Computed values

PBE gives tetragonal perovskite barium titanium oxide an a of 3.997 Å, a cell length c of 4.203 Å, a ρ<sub>calc</sub> of 5.767 g/cm3, an average nearest-neighbor distance ⟨d<sub>NN</sub>⟩ of 2.094 Å and a mean interatomic distance between barium and its 12 nearest neighbouring atoms of 2.879 Å. In experiments on it, a = 3.994, c = 4.033 Å (tetragonal perovskite, XRD) and the density is 6.02 g/cm³ (300 K). r2SCAN predicts that monoclinic hafnium orthosilicate [P2<sub>1</sub>/c] (remark: doubtful: it includes the strain energy of another functional's geometry) has a ΔE<sub>f</sub> of -3.3 eV atom⁻¹. Experiment gives HfSiO4 (I41/amd) a formation enthalpy of -3.542 eV/atom (powder, 298 K, drop solution calorimetry). PBE predicts that MnFeCoNi [Pmmn] (1 + 1 superlattice) has a ΔE<sub>f</sub> of 0.1 eV atom⁻¹. PBE gives tetragonal Ti<sub>2</sub>CuRuNi<sub>2</sub>Al<sub>2</sub> [P4mm] (2 + 2 superlattice) a net magnetic moment μ of 0.0 μ_B/atom. BLYP+D3 gives orthorhombic ordered Mg<sub>0.5</sub>Zn<sub>0.5</sub>Se [Pmc2<sub>1</sub>] (3 + 3 superlattice) a hole effective mass m<sub>h</sub>* harmonically averaged over directions of 0.434 m_e. PBEsol predicts that rhombohedral PdRh [R-3m] (2 + 2 superlattice) has a ρ × λ parallel to the c axis of 5.167 10⁻¹⁶ Ω m². rev-vdW-DF2 gives a two-dimensional structure of tungsten disulphide a ΔE<sub>f</sub> of -0.9 eV atom⁻¹. revTPSS predicts that Fe2Ni2Co [P4/m] (1 + 1 superlattice) has a max. atomic spin moment m<sub>s</sub> of 2.632 μB. HSE06@PBE gives a two-dimensional structure of tungsten telluride (two layers, parallel, Te over W) (remark: doubtful) an electron affinity χ of 3.3 eV. GW (G0W0@PBEsol) gives monoclinic ScTlSeS [P2/m] (1 + 1 superlattice) a calculated E<sub>gap</sub> of 1.0 eV. rVV10 predicts that a two-dimensional structure of PbGeSe<sub>2</sub>Te (two layers, parallel, Se over Te) (remark: doubtful) has an E<sub>vac</sub> − E<sub>F</sub> of 5.8 eV. GLLB-SC gives a two-dimensional structure of cadmium(II) bromide (two layers, parallel, Br over a deeper Br) a calculated smallest direct gap of 5.211 eV.